2H-tungsten(IV) selenide
functional: HSE06
calculated band gap: 1.50 eV
experiment: band gap = 1.2 eV (layer-type)

Hg₂AsI in Pmma, #51
functional: PBE+D3
ΔHf: -0.08 eV/atom

CsSiBr₃ in Pmn2₁, #31
functional: r2SCAN+rVV10
volume: 36.9 A^3/atom

Cr3CN in Cmcm
functional: r²SCAN
remark: the magnetic order is undecided
maximum local magnetic moment: 2.34 Bohr magnetons
magnetization: 0.70 T
magnitude of the spin polarisation of the Fermi-level density of states: 45 %

NaTaO₅Te in C2/m, #12
functional: r²SCAN
density ρ: 5.50 g/cm³
E_hull (compound itself excluded from the hull): 58 meV per atom
cohesive energy Ec: 5.34 eV/atom

potassium palladium arsenide (K₂PdAs₂) in Cmcm, #63
functional: HSEsol
calculated minimum direct band gap: 1.63 eV
density ρ: 4.03 g/cm³
E_hull (compound itself excluded from the hull): -90 meV per atom

Cs4BaU3O12 in I-4m2
functional: r²SCAN
ΔHf: -2.97 eV/atom

chlorothiodithiazyl chloride (N₂S₃Cl₂) in P2₁, #4
functional: r2SCAN+rVV10
volume: 21.5 A^3/atom

sodium chromium vanadium fluoride (NaCrVF₆) in R3, #146
functional: r²SCAN
ΔHf: -3.07 eV/atom

intermetallic MnAu in Pmn2₁, #31
functional: r²SCAN
ΔHf: -0.33 eV/atom

caesium hexachloroantimonate (CsSbCl₆) in R3̄m, #166
functional: r²SCAN
density ρ: 3.02 g/cm³

YPd3Be in Pm-3m
functional: r²SCAN
density ρ: 8.51 g/cm³
cohesive energy Ec: 4.73 eV/atom
DOS(EF): 0.646 per eV per atom

MnNiMg₅LiO₈ in Immm, #71
functional: r2SCAN+rVV10
ΔHf: -2.58 eV/atom

scandium iron silicide (ScFeSi) in Pnma, #62
functional: r²SCAN
density ρ: 4.64 g/cm³
E_hull (compound itself excluded from the hull): -7 meV per atom
cohesive energy Ec: 5.06 eV/atom
DOS(EF): 0.40 per eV per atom

NaIO4 in P2/c
functional: r²SCAN
volume: 13.1 A^3/atom
experiment: NaIO4 (I41/a): volume = 14.18 Å³/atom (diffraction)

lithium lanthanum antimonide (Li₆LaSb₃) in R3̄m, #166
functional: HSE06
calculated minimum direct band gap: 1.23 eV